Calculated properties

1. Sc2FeAlC (P4/mmm), at 6 GPa: PBEsol volume per atom 14 A^3/atom
2. Cd3 S3 Sn1 Te1 (Amm2): PBEsol density of states within about 0.2 eV of the Fermi energy 0.149 states/eV per atom
3. Ag2 S4 Sn1 Sr1 (I222), uniaxially strained by -2.4% along [010], zero transverse strain: N12-SX calculated energy band gap 1.1 eV
4. V9Cu (Cmmm): PBEsol density of states within about 0.2 eV of the Fermi energy 1.466 states/eV per atom
5. P2 Pt10 Sn1 Ti1 (I4/mmm): HSE06 calculated energy band gap 0.0 eV
6. Al5 Ni3 (C2/m), (001) in-plane biaxial strain of +1.5%: r²SCAN calculated energy band gap 0.0 eV
7. beta-bismuth oxide: r²SCAN K0 35 GPa; vs experiment: bulk modulus 38 GPa (powder, synchrotron X-ray diffraction in a diamond anvil cell)
8. α-La2WO6, (001) in-plane biaxial strain of -0.75%: PBEsol lowest zone-center optical phonon frequency (negative if imaginary) 41.38 cm^-1, average ε∞ 4.728, long-wavelength refractive index n∞ averaged over polarisation directions 2.174
9. C10H4F2O2Se (Pnma): HSE06+D3 K0 11 GPa
10. O2 Pb2 Se2 Zr1 (I4/mmm): SOGGA average electron effective mass 0.25 m_e
11. Fe3 Ga1 Tl2 (P4/mmm): LDA volume per atom 15 A^3/atom
12. B1 Rh3 Ta1 (Pm-3m): PET-MAD-S 1.6 (machine-learned potential) lowest zone-center optical phonon frequency (negative if imaginary) 36.11 cm^-1
13. vanadium pentasulfide (Pmmn): HSE06+D3 calculated Eg (direct) 1.463 eV, median optical excitation energy 3.894 eV
14. B1 Ga3 N8 Y4 (P3m1): PET-OMat-S (machine-learned potential) volume per atom 15 A^3/atom
15. Sr2NI (R-3m): rev-vdW-DF2 calculated Eg (direct) 1.933 eV
16. Ag3 Sc3 Se4 Te2 (C2/m), [001], [010] shear strain component = +1.12%: HSEsol calculated Eg (direct) 1.751 eV